{"formula": "tetragonal AlInMnNi", "sg": "#99", "case": "superlattice period 1 + 1", "xc": "LDA", "magnetization M [μB/atom]": 0.73}
{"formula": "hexagonal MnCoSi", "sg": "#194", "xc": "RPBE", "magnetization M [μB/atom]": 0.82}
{"formula": "rhombohedral bismuth ferrite", "sg": "#161", "xc": "r²SCAN", "remark": "not the ground state", "magnetization M [μB/atom]": 0.94, "measured": "BiFeO3 (perovskite): saturation moment per atom = 0.01 μB (in a saturating field, 5 K, weak ferromagnetism of canted antiferromagnet, epitaxial film, SQUID magnetometry)"}
{"formula": "monoclinic FeRuCo₂Ni₂", "sg": "#6", "case": "superlattice period 1 + 1", "xc": "PBE", "magnetization M [μB/atom]": 1.14}
{"formula": "hexagonal MoVSe₄", "sg": "#187", "xc": "LDA (VWN)", "magnetization M [μB/atom]": 0.08}
{"formula": "orthorhombic MnFeCo₂Pd₂Ni₂", "sg": "#47", "case": "superlattice period 2 + 2", "xc": "PBEsol", "magnetization M [μB/atom]": 1.37}
{"formula": "orthorhombic FeCoB₂", "sg": "#51", "case": "superlattice period 1 + 1", "xc": "PBE", "magnetization M [μB/atom]": 0.20}
{"formula": "monoclinic Co₄NiPtCu₂", "sg": "#10", "case": "superlattice period 1 + 1", "xc": "PBE", "magnetization M [μB/atom]": 0.94}
{"formula": "trigonal In₂MnAlO₆", "sg": "#164", "case": "superlattice period 2 + 2", "xc": "PBEsol", "magnetization M [μB/atom]": 0.37}
{"formula": "Bi2FeRuO6", "sg": "R3", "case": "1 + 1 superlattice", "xc": "PBE+U", "magnetization M [μB/atom]": 0.59}
{"formula": "iron(II) bromide", "case": "freestanding sheet, double layer, interlayer rotation 180°, Br over a subsurface Br site", "xc": "r2SCAN+rVV10", "magnetization M [μB/atom]": 1.33}
{"formula": "cobalt dioxide", "case": "freestanding sheet, bilayer, 180° twist, O on top of O", "xc": "r2SCAN+D3(BJ)", "magnetization M [μB/atom]": 0.33}
{"formula": "trigonal RuIrCo", "sg": "#156", "xc": "r²SCAN", "remark": "doubtful", "magnetization M [μB/atom]": 0.67}
{"formula": "tetragonal TaCo₃", "sg": "#139", "xc": "PW91", "magnetization M [μB/atom]": 0.49}
{"formula": "Eu2STe", "sg": "P4/mmm", "xc": "PBE", "magnetization M [μB/atom]": 3.50}
{"formula": "L10 PtFe", "sg": "P4/mmm", "xc": "PBE", "magnetization M [μB/atom]": 1.64, "measured": "net moment = 1.7 μB/atom"}
{"formula": "MnBi2Te4", "case": "sheet, two layers, parallel, Te over Te", "xc": "PBE+D3(BJ)", "magnetization M [μB/atom]": 0.71}
{"formula": "Co3Ag", "sg": "P63/mmc", "xc": "PBEsol", "magnetization M [μB/atom]": 1.32}
{"formula": "rhombohedral CoIr", "sg": "#166", "case": "superlattice period 1 + 1", "xc": "AM05", "remark": "not the ground state", "magnetization M [μB/atom]": 0.95}
{"formula": "orthorhombic FePtPdNi", "sg": "#47", "xc": "PBEsol", "magnetization M [μB/atom]": 1.18}
{"formula": "CoPd", "sg": "P-6m2", "case": "1 + 1 superlattice", "xc": "PBE", "magnetization M [μB/atom]": 1.12, "measured": "CoPd (phase not stated): saturation moment per atom = 1.16 μB"}
{"formula": "orthorhombic MnPtSe₂", "sg": "#51", "xc": "HSE06", "magnetization M [μB/atom]": 1.05}
{"formula": "NiClBr", "case": "freestanding sheet, 2L, θ = 180°, Cl atop Ni", "xc": "LDA (VWN)+U", "magnetization M [μB/atom]": 0.67}
{"formula": "antiperovskite Mn₃GaC", "sg": "#221", "xc": "LDA", "magnetization M [μB/atom]": 0.72, "measured": "saturation moment per atom = 0.852 μB (cubic perovskite, ferromagnetic cubic phase)"}
{"formula": "CrPI", "case": "freestanding sheet, bilayer, 180° twist, P above a hollow site", "xc": "LDA", "magnetization M [μB/atom]": 0.66}
{"formula": "orthorhombic FeCoPt₂Pd₂Ni₂", "sg": "#47", "case": "superlattice period 2 + 2", "xc": "PBE", "magnetization M [μB/atom]": 1.04}
{"formula": "NiSO", "case": "freestanding sheet, 2L, θ = 180°, O atop S", "xc": "rev-vdW-DF2", "magnetization M [μB/atom]": 0.26}
{"formula": "vanadium disulfide", "case": "freestanding sheet, 2L, θ = 180°, S atop V", "xc": "LDA", "magnetization M [μB/atom]": 0.00}
{"formula": "tetragonal CuNiMnIn", "sg": "#123", "case": "superlattice period 2 + 2", "xc": "PBEsol", "magnetization M [μB/atom]": 0.99}
{"formula": "tetragonal EuIn₂Si₂", "sg": "#99", "xc": "PBE", "magnetization M [μB/atom]": 1.37}
{"formula": "trigonal CrFeCN", "sg": "#156", "case": "superlattice period 4 + 4", "xc": "BLYP", "magnetization M [μB/atom]": 0.77}
{"formula": "Fe2MnCoPd2Ni2", "sg": "Pmmm", "case": "2 + 2 superlattice", "xc": "LDA (VWN)", "magnetization M [μB/atom]": 1.44}